Computed values

Compound	Space group	System	Method	Remark	Result	lab value
monoclinic Ca₃MoO₅	P2₁/c, monoclinic	-	r²SCAN	-	volume 13.0 Å³ per atom	-
tetragonal Mn₄N₃	P4/mmm, tetragonal	-	r²SCAN	-	formation energy -0.57 eV per atom	-
FeAlSb	Ima2	no spin	r²SCAN+rVV10	-	volume 15.7 Å³ per atom	-
Sc6Os7Al8Si8	Fm-3m	-	r²SCAN	-	density 7.65 g/cm³; cohesive energy 5.80 eV/atom; states at Fermi level 0.651 per eV per atom	-
BaCrNb4O8	P4/m	double counting: following, bands: r2scan, kelvin: 600	r²SCAN+DMFT at 600 K	-	magnetic ions' share of the states at the poorer edge of the gap by DMFT, taken as 0 if there is no gap or a wide band sets it 0.00 %	-
cubic Cs₂HgS	Fm3̄m, cubic	-	r²SCAN+rVV10	-	bulk modulus 20 GPa	-
Li4CoFeS4	Pc	-	r²SCAN	-	shear modulus 14 GPa; Young's modulus 37 GPa	-
monoclinic AgBi₂SbO₆	P2₁/m, monoclinic	-	r²SCAN+rVV10	-	volume 14.5 Å³ per atom	-
monoclinic FeInHf₂O₆	P2₁/c, monoclinic	-	r²SCAN+U	-	density 7.55 g/cm³; energy above competing phases 67 meV/atom	-
T-lanthanum cuprate	I4/mmm, tetragonal	-	r²SCAN+U	-	bulk modulus 160 GPa	La2CuO4 (orthorhombic, Cmce): bulk modulus 135 GPa (powder, neutron diffraction)
orthorhombic BiMo₂O₇	Cmcm, orthorhombic	-	r²SCAN+rVV10	-	formation energy -1.95 eV per atom	-
rhombohedral Ca₃ScTiO₆	R3̄c, rhombohedral	-	r²SCAN	-	volume 12.3 Å³ per atom	-
orthorhombic iron monoboride (FeB)	Cmcm, orthorhombic	double counting: fixed, kelvin: 600	r²SCAN+DMFT at 600 K with a fixed double counting, paramagnetic	-	paramagnet's gap by DMFT 0.0 eV	FeB (Pnma): band gap 0 eV (a metal, no gap)
Th3P4-type zirconium(IV) nitride	-	-	r²SCAN	-	bulk modulus 194 GPa	bulk modulus 217 GPa (give or take 20, corrected for porosity, by picosecond laser ultrasonics, on a porous, oxygen-bearing polycrystal)
triclinic LiCuZnIn₂Te₅	P1, triclinic	-	r²SCAN+rVV10	the crystal is unstable	energy given off on taking up O2 5.15 eV per molecule	-
monoclinic BaGe₂VO₆	C2/c, monoclinic	-	r²SCAN+U	-	density 5.26 g/cm³; energy above competing phases 63 meV/atom	-
InRuO3	P-1	-	r²SCAN	-	formation energy -1.27 eV per atom	-
orthorhombic InZr₂SiN₅	Pnma, orthorhombic	-	r²SCAN	-	density 5.85 g/cm³; energy above competing phases 135 meV/atom; cohesive energy 5.87 eV/atom	-
monoclinic Li₅Cd₄Al₂VS₁₂	P2, monoclinic	-	r²SCAN	-	density 3.08 g/cm³; energy above competing phases 34 meV/atom; cohesive energy 3.62 eV/atom	-
hexagonal Sr₂CoPdAs₂	P6̄m2, hexagonal	-	GGA-PBEsol	-	magnetic moment 0.00 μB per atom	-
tetragonal Pt₂ZnAl	I4/mmm, tetragonal	-	r²SCAN	-	magnetic moment 0.00 μB per atom	-
CoAuO2	P63/mmc	-	r²SCAN	-	volume 10.9 Å³ per atom	-
rhombohedral CrFe₇Be₁₅Si	R3m, rhombohedral	-	r²SCAN	-	formation energy -0.21 eV per atom	-
Ca3N2	Ia-3	(111) surface	r²SCAN	-	surface energy 0.78 J/m²	-